B-type Dy2O3; r2SCAN; cell volume per atom: 14 Å³ per atom; vs measured: Dy2O3 (Ia-3): volume 15.01 Å³/atom (diffraction)
Sr3LaTi4N8 (No. 99); r2SCAN; cell volume per atom: 14 Å³ per atom